DFT results

nickel indium oxide (NiIn2O4) (Imma) by mTASK -> maximum atom-resolved spin moment 1.729 Bohr magnetons
Pb2RuBiO6 (Fm-3m) by r²SCAN -> maximum atom-resolved spin moment 2.096 Bohr magnetons
niobium zirconium titanium oxide (NbZrTi2O8) (P422) by HSE -> maximum atom-resolved spin moment 0.793 Bohr magnetons
barium lanthanum ruthenium oxide (Ba2LaRuO6) (R-3), +3% [0001] uniaxial strain by GGA-PBEsol -> maximum atom-resolved spin moment 1.500 Bohr magnetons, energy difference ΔE with respect to the unstrained lattice 3.605 meV per atom, uniaxial stress (+ tensile, − compressive) 2.293 GPa; vs observed: unstrained Ba2LaRuO6 (P-1): ordered moment 1.96 μB (powder, for Ru, neutron diffraction)
manganese silver indium telluride (MnAgIn2Te4) (I-42m), (001)-plane biaxial strain: -3% by HSEsol -> maximum atom-resolved spin moment 4.353 Bohr magnetons
molybdenum zirconium titanium oxide (MoZrTi2O8) (P422), pressure: 3 GPa by HSE -> maximum atom-resolved spin moment 1.706 Bohr magnetons
palladium iron chloride (PdFeCl4) (I-4), parallel spins by rMS-RPBEl -> maximum atom-resolved spin moment 3.505 Bohr magnetons
niobium ruthenium iridium oxide (Nb2RuIrO8) (Imm2), +1.5% equibiaxial strain in (001), other strain components zero by r²SCAN+SOC -> maximum atom-resolved spin moment 0.729 Bohr magnetons, maximum absolute site-resolved orbital moment m_orb 0.047 Bohr magnetons
α-oxygen (O), starting from the C2/c structure by r²SCAN+D3(BJ) -> maximum atom-resolved spin moment 0.659 Bohr magnetons, energy relative to the C2/m phase -2.69 meV per atom
ordered Mg1.5Zn0.5VO4 (R-3m), -1.2% [0001] uniaxial strain by r²SCAN -> maximum atom-resolved spin moment 1.033 Bohr magnetons, energy difference ΔE with respect to the unstrained lattice 1.186 meV per atom, uniaxial stress (+ tensile, − compressive) -2.795 GPa
strontium vanadium molybdenum oxide (SrV2MoO8) (C2/m), (010)-plane biaxial strain: -2.25% by mTASK -> maximum atom-resolved spin moment 1.550 Bohr magnetons
calcium rhenium fluoride (CaReF6) (R-3m) by AM05 -> maximum atom-resolved spin moment 1.403 Bohr magnetons